First-principles data

Task: estimate the PBEsol result for a cadmium atom occupying a silver lattice site in Ag₂Pt₃ [C2/m] (12.5% Cd substitution).
Answer: mean density of states in a window of roughly ±0.4 eV centred on E_F 0.824 states/eV per atom

Task: estimate the PBEsol result for the (11-20) face of Ga₃PAs₂ [P3m1] (t_film = 5.9 Å).
Answer: ionisation energy 5.13 eV

Task: estimate the PBEsol+D3 result for a sheet of BiSbI6 [R3] (1 layer).
Answer: electron affinity (EA) 3.72 eV

Task: estimate the RPBE result for the (11-20) surface of wurtzite AlAs [P63mc] (4.0 Å film).
Answer: electron affinity (EA) 3.41 eV
Experimentally, AlAs (F-43m) has an electron affinity of 3.5 eV (approximate value).

Task: estimate the PBEsol result for MoTaN₂ [P-3m1].
Answer: mean density of states in a window of roughly ±0.2 eV centred on E_F 0.383 states/eV per atom, mean carrier speed at the Fermi energy 6.291 10⁵ m/s, G_Hill 229.6 GPa, Young's modulus (Voigt–Reuss–Hill average) 569.4 GPa, c11 582.9 GPa and c12 245.6 GPa

Task: estimate the r2SCAN result for SnGeSi6O16 [C2].
Answer: mean Ge–neighbor distance (4 nearest neighbors) 1.739 Å and mean Sn–neighbor distance (4 nearest neighbors) 1.929 Å

Q: What does PBE give for the (100) face of NbTiGeSi₃ [C2] (t_film = 4.2 Å)?
A: The work function Φ is 4.45 eV.

Task: estimate the PBEsol result for neutral hydrogen at an interstitial site in Al₆P₅N [P31m] (pure-element reservoirs, 36-atom supercell) (remark: doubtful: it includes the strain energy of another functional's geometry).
Answer: E_f 1.53 eV

Task: estimate the HSE06 result for the (001) surface of rock-salt SnSe [Fm-3m] (6.0 Å film).
Answer: computed bandgap 1.47 eV
Experimentally, bulk SnSe (Pnma) has a band gap of 0.88 eV (polycrystal, 95% dense, UV-Vis-NIR reflectance).

Q: What does r2SCAN give for the (010) face of Al₂GaAs₃ [Imm2] (t_film = 18.1 Å)?
A: The electron affinity (EA) is 4.19 eV.

Q: What does PET-MAD-S 1.6 (machine-learned potential) give for InNbSi2 [R3m]?
A: The formation energy per atom is 0.16 eV atom⁻¹.

Q: What does r2SCAN give for a neutral silicon-on-germanium antisite (site 2 of 5) in SiGe₅N₈ [Pm] (pure-element reservoirs, 28-atom supercell)?
A: The E_f is -2.47 eV.